BiSbSeTe2 in P2/m by PBE+D3(BJ) => theoretical min. direct gap 0.166 eV
zinc-blende copper monochloride by PBE+D3 (remark: doubtful: it includes the strain energy of another functional's geometry) => formation energy from the elements -0.39 eV/atom [observed: formation enthalpy -134 kJ/mol (298.15 K)]
Pd2TeSe3 in P21, monoclinic, two-dimensional crystal, 1L by CHGNet 0.3.0 (machine-learned potential) (remark: doubtful: it includes the strain energy of another functional's geometry) => cleavage energy Ecl 0.24 J/m²
TiSiC2 in P3m1, trigonal, neutral antisite Si on the Ti sublattice (SiTi) (site 2 of 2), 32-atom supercell, elemental reference states by DFT (PBEsol) (remark: doubtful: it includes the strain energy of another functional's geometry) => ΔEf 0.29 eV
vanadium molybdenum germanide (VMoGe4) in P21/m, monoclinic by PW91 => DOS within ~0.4 eV of EF 0.459 states/eV per atom
AgAl intermetallic in R-3m, rhombohedral, (11-20) face, 10.2 Å slab by optB88-vdW => E_surf 0.88 J/m²
TaCo2 intermetallic in R-3m, rhombohedral, neutral Co vacancy (VCo) (site 2 of 2), biaxially strained by +1% in the (111) plane, cell of 24 atoms by DFT (r2SCAN) (remark: doubtful) => total spin magnetic moment of the cell 23.98 μB
yttrium aluminum indium nitride (Y2Al3In3N8) in Cmm2, orthorhombic by DFT (LDA) => electron band mass 0.23 m0
moganite (silicon(IV) oxide), (001) face, 3.4 Å slab by DFT (PBEsol) => theoretical min. direct gap 4.779 eV [observed: bulk SiO2 (P42/mnm): optical gap 8.75 eV (single crystal, 290 K, optical absorption threshold)]
SrPbZrTiO6 in Pmm2, orthorhombic by DFT (PBE) => avg. distance from Sr to its 4 NNs 2.622 Å
lead tin selenide (Pb4SnSe5) in I4/mmm, tetragonal, (110) face, 12.1 Å slab by DFT (LDA) => VBM depth below vacuum 4.45 eV
tungsten vanadium oxide (W3VO8) in Cm, monoclinic by DFT (PBEsol) => DOS within ~0.4 eV of EF 0.336 states/eV per atom
hafnium zirconium titanium oxide (HfZrTi2O8) in I-4, tetragonal, neutral O vacancy (VO) (site 1 of 2), 24-atom supercell, elemental reference states by SevenNet-l3i5 (machine-learned potential) => ΔEf 5.55 eV
Na4TeSeO6 in P3, trigonal by MACE-MPA-0+D3(BJ) (machine-learned potential) (remark: doubtful: the cell and its end members may not have kept one structure) => energy relative to the composition-weighted average of Na2TeO3 and Na2SeO3 in their P321 forms -1.048 meV per atom
TaMo intermetallic in Cmmm, orthorhombic by EAM (force field) => mean atomic volume 16.6 A^3/atom
B20 manganese silicide in P213, cubic by PET-OMat-S (machine-learned potential) => formation energy from the elements -0.49 eV/atom [observed: formation enthalpy -60.7 kJ/mol (298 K)]
K4PtPd in R-3m, (11-20) surface, 5.4 Å film by DFT (PBEsol) => VBM depth below vacuum 2.76 eV
CrSiTe3, neutral Cr vacancy in a sheet, 30-atom cell, from the pure elements by SevenNet-0+D3(BJ) (machine-learned potential) => ΔEf 1.56 eV
LaCI, neutral La vacancy (VLa) in a sheet, 24-atom supercell by DFT (PBEsol) (remark: doubtful) => E_vac − EF 5.31 eV
hafnium zirconium nitride (HfZrN2) in P4/mmm, tetragonal, W incorporated on the Zr sublattice (WZr), doped at 1 in 8, biaxially strained by -0.8% in the (001) plane by DFT (LDA) (remark: doubtful: it includes the strain energy of another functional's geometry) => energy of substitution 3.75 eV
WCo intermetallic in P-6m2, hexagonal, (11-20) face, 5.4 Å slab by RPBE => E_vac − EF 4.11 eV
Pt3NiAl6 in P3m1 by DFT (r2SCAN) => formation energy from the elements -0.96 eV/atom
magnesium osmium hydride (Mg2OsH6) in Fm-3m, cubic, (111) face, 3.8 Å slab by DFT (PBEsol) => theoretical electronic band gap 3.77 eV
WMo3 intermetallic in C2/m, monoclinic, (100) face, 8.9 Å slab by MACE-MPA-0 (machine-learned potential) => E_surf 2.90 J/m²